{"formula": "Sn2CdZnO4 (tin cadmium zinc oxide)", "sg": "#123", "xc": "revTPSS", "remark": "doubtful: it includes the strain energy of another functional's geometry", "energy of formation [eV/atom]": -0.9}
{"formula": "Hf4Sn2C3Ge3", "sg": "#156", "xc": "rev-vdW-DF2", "density [g/cm³]": 8.240, "mean distance to the nearest neighbour [Å]": 2.360, "lattice constant a [Å]": 3.377, "lattice constant c [Å]": 24.59, "mean distance from the Hf site to its first shell of neighbours [Å]": 2.513}
{"formula": "Y2InGaO6 (yttrium indium gallium oxide)", "sg": "#187", "case": "+1% biaxial strain in the (10-10) plane", "xc": "SevenNet-0 (machine-learned potential)", "energy relative to the unstrained cell [meV/atom]": 1.672, "mean in-plane stress, positive in tension [GPa]": 1.942}
{"formula": "TiWCu2", "sg": "Pmm2", "xc": "RPBE", "density of states within about 0.2 eV of the Fermi level [states/eV per atom]": 0.818, "mean Fermi velocity [10⁵ m/s]": 3.710}
{"formula": "CdZnTe2 (cadmium zinc telluride)", "sg": "#115", "xc": "DFT-PBE", "remark": "without LO-TO splitting", "top optical phonon [cm-1]": 159}
{"formula": "ZrSr2GeO6", "sg": "#225", "xc": "DFT-r2SCAN", "calculated band gap [eV]": 4.8}
{"formula": "HfSi3O8", "sg": "#3", "xc": "DFT (LDA)", "remark": "doubtful", "hole mass (harmonic mean over directions) [m_e]": 2.056}
{"formula": "Pb2TiSnO6", "sg": "Pmm2", "case": "+2.25% shear strain between [100] and [001]", "xc": "MACE-MPA-0 (machine-learned potential)", "energy relative to the unstrained cell [meV/atom]": -1.113, "shear stress [GPa]": 0.250}
{"formula": "SiGe", "sg": "#119", "xc": "DFT (LDA)", "density of states within about 0.2 eV of the Fermi level [states/eV per atom]": 0.365, "mean Fermi velocity [10⁵ m/s]": 13.13}
{"formula": "1T-HfSe2", "sg": "#164", "case": "at 3 GPa", "xc": "B3LYP", "calculated smallest direct gap [eV]": 2.486, "observed": "HfSe2 (1T, P-3m1) at ambient pressure: smallest direct gap 2.02 eV (reflectivity)"}
{"formula": "K5AuO2I2", "sg": "Pbam", "case": "at 2 GPa", "xc": "DFT-PBEsol", "volume [Å³/atom]": 25, "observed": "K5AuO2I2 (Pbam) at ambient pressure: volume 27.84 Å³/atom (diffraction)"}
{"formula": "Ta2N2PBr", "sg": "#7", "xc": "r²SCAN+rVV10", "remark": "doubtful: it includes the strain energy of another functional's geometry", "energy of formation [eV/atom]": -0.8}
{"formula": "C15 TaV2", "sg": "Fd-3m", "case": "-4.5% biaxial strain in the (001) plane, other dimensions held", "xc": "DFT-PBEsol", "mean distance to the nearest neighbour [Å]": 2.520, "shortest distance from Ta to its first shell of neighbours [Å]": 2.802, "longest distance from Ta to its first shell of neighbours [Å]": 2.961}
{"formula": "MnSe (manganese selenide)", "sg": "#186", "xc": "DFT-PBE", "remark": "not the ground state", "lattice constant a [Å]": 4.216, "lattice constant c [Å]": 6.806, "density [g/cm³]": 4.245, "mean distance to the nearest neighbour [Å]": 2.571, "observed": "a = 4.12, c = 6.72 Å (diffraction); MnSe (cubic, Fm-3m): density 5.35 g/cm³"}
{"formula": "GaIn2B3Sb6", "sg": "P3m1", "xc": "DFT-PBEsol", "volume [Å³/atom]": 24}
{"formula": "TaTiCN", "sg": "#160", "xc": "PET-OMAD-S (machine-learned potential)", "energy of formation [eV/atom]": -1.3}
{"formula": "Cr2FeS2Se2", "sg": "#12", "xc": "vdW-DF-C09", "net moment [μB/atom]": 0.3}
{"formula": "Al3PAs2", "sg": "#156", "xc": "PET-OMat-S+D3(BJ) (machine-learned potential)", "energy of formation [eV/atom]": -0.5}
{"formula": "In3As2Sb", "sg": "P3m1", "case": "+1.5% uniaxial strain along [11-20], other dimensions held", "xc": "DFT-PBEsol", "energy relative to the unstrained cell [meV/atom]": 1.577, "uniaxial stress, positive in tension [GPa]": 1.186}
{"formula": "Hf2Ag", "sg": "I4/mmm", "xc": "DFT-PBE", "density of states within about 0.2 eV of the Fermi level [states/eV per atom]": 0.419, "mean Fermi velocity [10⁵ m/s]": 4.551}
{"formula": "LiGaF4 (lithium gallium fluoride)", "sg": "#166", "xc": "DFT-r2SCAN", "mean electron mass [m_e]": 0.60}
{"formula": "CuSr2AsO6", "sg": "#225", "xc": "DFT-PBEsol", "volume [Å³/atom]": 11}
{"formula": "Fe5CoSe6 (iron cobalt selenide)", "sg": "#164", "xc": "MACE-MPA-0 (machine-learned potential)", "energy of formation [eV/atom]": -0.1}
{"formula": "K4NaCl5 (potassium sodium chloride)", "sg": "#12", "case": "+2% biaxial strain in the (001) plane, other dimensions held", "xc": "HSE06@PBE", "calculated smallest direct gap [eV]": 6.141}
{"formula": "intermetallic NiCu2Al", "sg": "#65", "case": "-1.5% biaxial strain in the (010) plane", "xc": "DFT-PBE", "longest distance from Al to its first shell of neighbours [Å]": 2.675, "strain normal to the (010) plane [%]": 2.235}
{"formula": "MgZnO2 (magnesium zinc oxide)", "sg": "#156", "case": "+1% biaxial strain in the (0001) plane", "xc": "revPBE", "calculated smallest direct gap [eV]": 1.885, "observed": "MgZnO2 (alloy, P63mc): band gap 4.5 eV (film)"}
{"formula": "RbVBr3 (rubidium vanadium bromide)", "sg": "#194", "xc": "DFT-r2SCAN", "mean electron mass [m_e]": 1.78}
{"formula": "VNiSi", "sg": "F-43m", "xc": "DFT-PBE", "net moment [μB/atom]": 0.3}
{"formula": "GaP (gallium phosphide)", "case": "+2.4% biaxial strain in the (001) plane", "xc": "HSE06@PBE", "calculated smallest direct gap [eV]": 2.025, "observed": "unstrained GaP (F-43m): smallest direct gap 2.8 eV"}
{"formula": "ScGaAlN3", "sg": "P3m1", "xc": "DFT-PBEsol", "static permittivity": 38}
{"formula": "Rb2MnF4", "sg": "I4/mmm", "xc": "DFT (LDA)", "remark": "doubtful", "hole mass (harmonic mean over directions) [m_e]": 7.353}
{"formula": "Al2YBN4", "sg": "#6", "xc": "DFT-PBEsol", "mean electron mass [m_e]": 0.34}